First-principles data

## BrClCuLi (P3m1, trigonal)
PET-MAD-S 1.6 (machine-learned potential) results
atomic volume: 21 A^3/atom

## full-Heusler Co2GaMn
DFT-PBE results
atomic volume: 12 A^3/atom

## MgP2Si (R-3m, rhombohedral)
PET-OMAD-S (machine-learned potential) results
atomic volume: 16 A^3/atom
experimental value: MgP2Si (I-42d): volume = 20.65 Å³/atom (diffraction)

## Be2CCaS (P3m1, trigonal)
SevenNet-l3i5 (machine-learned potential) results
atomic volume: 13 A^3/atom

## ordered RuGe0.75Sn0.25 (R3, rhombohedral), +0.8% (0001) biaxial strain
vdW-DF-cx results
atomic volume: 15 A^3/atom

## ordered W0.5Mo0.5N (Pmm2, orthorhombic)
SevenNet-l3i5 (machine-learned potential) results
atomic volume: 10 A^3/atom

## ordered In0.5Al0.5N (P3m1, trigonal)
DFT (LDA) results
atomic volume: 13 A^3/atom

## AgBaLaTeO6 (F-43m)
MACE-MPA-0 (machine-learned potential) results
atomic volume: 15 A^3/atom